Simulation summary

rocksalt zirconium(III) nitride (Fm3̄m); SevenNet-l3i5 (machine-learned potential); aggregate compressional wave velocity VP 7.514 km/s; isotropic aggregate VS 4.123 km/s; elastic Debye temperature θD 593.1 K; vs measured: Debye temperature = 515 K (calorimetric, heat capacity)